formula  symmetry  observed  theory  remark  result
NdRu2Si2  I4/mmm, No. 139  volume = 17.00 Å³/atom (diffraction)  r2SCAN  -  cell volume per atom 17.3 Å³ per atom
C28H22Cl2N4O8Re2  P-1, No. 2  -  r2SCAN+rVV10  -  average Bader volume of N 12.1 Å3; average Bader volume of H 6.4 Å3; average Bader volume of Re 13.9 Å3; average Bader volume of C 10.0 Å3; average Bader volume of O 18.4 Å3; average Bader volume of Cl 33.4 Å3
Tl2CaHgF6  P-1, No. 2  -  r2SCAN shifted to the HSE06 gap  -  absorption threshold for vertical transitions at α = 1 μm⁻¹ 4.58 eV; calculated energy difference ΔE (absorption onset minus band gap) 0.23 eV; absorption threshold for vertical transitions at α = 10 μm⁻¹ 4.66 eV; 589 nm absorption coefficient due to k-conserving transitions 0.00 per μm; maximum theoretical PV efficiency for a 0.5-micrometer-thick absorber (direct absorption only) 0.0 %
KBrF4  I4/mcm  -  r2SCAN shifted to the HSE06 gap  -  long-wavelength refractive index 1.60; electronic part of the relative permittivity (ε_el) 2.57; 589 nm refractive index 1.63; static electronic birefringence 0.164; Δn at 589 nm 0.176; constringence 35
Cs3Tm3NpS8  R-3m, No. 166  -  r2SCAN+rVV10  -  m*_DOS (electrons) 7.0 mₑ; conduction band effective density of states N_c at 300 K 4.7e+20 cm^-3; energy offset of the next same-spin conduction band 0.01 eV; effective mass of holes 8.5 mₑ; hole density-of-states effective mass 5.6 mₑ; effective DOS N_v (T = 300 K) 3.3e+20 cm^-3
KTl2AgCl4  Imma  -  r2SCAN+rVV10  -  average Bader volume of K 19.6 Å3; average Bader volume of Tl 31.5 Å3; average Bader volume of Ag 21.2 Å3; average Bader volume of Cl 30.6 Å3
Pt4AlSi  P4/mmm  -  r2SCAN  -  total DOS at the Fermi energy calculated with SOC 0.14 per eV per atom; cohesion energy calculated with SO coupling 5.63 eV/atom
Sc2Ir3Ge  R-3m, No. 166  -  r2SCAN  metallic, and in good metals electrons carry most of the heat  bulk/shear modulus ratio 2.40; speed of longitudinal sound waves 5.05 km s⁻¹; sound velocity v_T (shear mode) 2.61 km s⁻¹; average elastic wave velocity v_m 2.92 km s⁻¹; characteristic Debye temperature Θ 343 K; glass limit of κ_lat 0.89 W/(m·K)
Ba4Ga(CN2)N3  P21/c, No. 14  -  r2SCAN  -  distance between the nearest carbon and nitrogen atoms 1.23 Å; distance between the nearest gallium and nitrogen atoms 1.88 Å; distance between the nearest barium and nitrogen atoms 2.65 Å
Ca2PtGaO6  P21/c, No. 14  -  r2SCAN  -  Ga quadrupolar coupling magnitude 4.63 MHz; highest ν_NQR(Ga) 2.41 MHz
WRh5Zn4  P4/mmm  -  r2SCAN  -  formation energy -0.38 eV/atom
pretulite (ScPO4)  -  -  r2SCAN  -  K_0 171 GPa
Sc2Pd9Cu  P4/mmm, No. 123  -  r2SCAN  metallic, and in good metals electrons carry most of the heat  bulk/shear modulus ratio 3.11; speed of longitudinal sound waves 4.81 km s⁻¹; sound velocity v_T (shear mode) 2.28 km s⁻¹; average elastic wave velocity v_m 2.57 km s⁻¹; characteristic Debye temperature Θ 309 K; glass limit of κ_lat 0.85 W/(m·K)
IrSe2  Pnma, No. 62  -  r2SCAN  -  average net Bader charge per Ir atom 0.24 e; average net Bader charge per Se atom -0.12 e
AcCuOS  P4/nmm, No. 129  -  HSE06  -  calculated direct band gap 2.82 eV; calculated band gap with SOC 2.78 eV; calculated minimum direct band gap with spin-orbit coupling 2.78 eV
NiRhPt2  P4/mmm  -  r2SCAN  -  3d orbital population per Ni atom (occupied states) 8.7; mean energy of the filled nickel 3d states measured from the Fermi level -2.21 eV; 4d orbital population per Rh atom (occupied states) 8.3; mean energy of the filled rhodium 4d states measured from the Fermi level -2.74 eV; 5d orbital population per Pt atom (occupied states) 8.9; mean energy of the filled platinum 5d states measured from the Fermi level -3.84 eV